DFT results

2H-molybdenum ditelluride by r2SCAN+D4 -> density 7.51 g/cm³, energy above competing phases -79 meV/atom; vs measured: density 7.7 g/cm³
CeTa3S6 (P6322) by r²SCAN -> density 6.89 g/cm³, energy above competing phases -61 meV/atom, cohesive energy 6.13 eV/atom
silicon disulfide (I4122), (101) slab by r²SCAN -> surface energy 0.19 J/m2
TlYTe4 (P4/nbm) by r2SCAN+rVV10 -> energy of formation -0.82 eV/atom
Co6Ni8CuGa (I4/mmm) by PBEsol -> phonon-limited resistivity at 300 K along the best direction 3.82 μΩ cm, mean spin polarisation of a current that phonons alone scatter 93 %, size of the mean spin polarisation of a current that phonons alone scatter 93 %, largest spin polarisation along any direction of a current that phonons alone scatter 93 %
PdCu2Te (I4/mmm) by r²SCAN -> volume 18.8 Å³/atom
Sc3H2S2 (R-3m), spin-orbit: if heavy by phonons alone in r2SCAN, at 300 K -> phonon-limited resistivity at 300 K 30.95 μΩ cm, mean free path of electrons at 300 K in r2SCAN, with any correction for spin-orbit coupling 6.5 nm
Hf5TiN5 (C2/m) by r²SCAN -> density 12.45 g/cm³, energy above competing phases 71 meV/atom, cohesive energy 7.22 eV/atom, states at Fermi level 0.34 per eV per atom
Li2In3Ge3 (Imm2) by r²SCAN -> volume 23.0 Å³/atom
Tl2CuCdScTe4 (Cm) by r²SCAN -> lattice thermal conductivity along c at 300 K by the Boltzmann equation in r2SCAN 0.29 W/(m K)
Th2CdP2O2 (P-4m2) by r²SCAN -> bulk modulus 106 GPa
MgGa6Al5Nb3O24 (Cm) by r²SCAN (remark: without LO-TO splitting) -> top optical phonon 862 cm-1
Si4N5 (C2/m) by HSE06 -> calculated band gap 4.14 eV
Cu2ZnSiTe4 (I-4), temperature: 600, bands: hse06, carriers: holes, doping: 19 by strained cells' levels (r2SCAN, without spin-orbit coupling) -> holes' deformation potential 2.2 eV
Ni3CuP8 (P2/m), no spin by r²SCAN -> density 4.79 g/cm³, cohesive energy 4.04 eV/atom, states at Fermi level 0.302 per eV per atom
gold monochloride (P3221) by DD-r2SCANH with spin-orbit coupling -> calculated band gap 4.97 eV
LiAuGa2Te4 (I-42m) by r2SCAN+rVV10 -> shear modulus 17 GPa, Young's modulus 45 GPa
Ba2Sn (P63/mmc), (10-11) surface by r²SCAN -> surface energy 0.50 J/m2
Sr6PbFe4O10Cl6 (P-4m2) by r2SCAN+U -> bulk modulus 53 GPa
ScSbO4 (Cmmm) by r2SCAN, at 300 K with vibrations -> volume at 300 K with vibrations by r2SCAN 11.96 Å³ per atom
Bi2MgSnS5 (P3m1) by r²SCAN -> bulk modulus 29 GPa
half-Heusler HfCoSb (F-43m), temperature: 300 by r²SCAN -> lattice thermal conductivity in its best direction at 300 K by the Boltzmann equation in r2SCAN 22.25 W/(m K), mean lattice thermal conductivity with one isotope of each element at 300 K by the Boltzmann equation in r2SCAN 22.64 W/(m K), share of the heat-carrying phonons' scattering that is by four-phonon collisions at 300 K by the Boltzmann equation in r2SCAN 3.3 %, free path beyond which half of the heat is carried at 300 K by the Boltzmann equation in r2SCAN 64.7 nm, lattice thermal conductivity along a at 300 K by the Boltzmann equation in r2SCAN 22.25 W/(m K), lattice thermal conductivity along b at 300 K by the Boltzmann equation in r2SCAN 22.25 W/(m K); vs measured: thermal conductivity 14.5 W/(m K) (polycrystal, 300 K, laser flash)
Y2WO6 (P2/c), (001) surface by r2SCAN+rVV10 -> surface energy 1.36 J/m2
indium bismuthide (P4/mmm) by r²SCAN -> net moment 0.00 μB/atom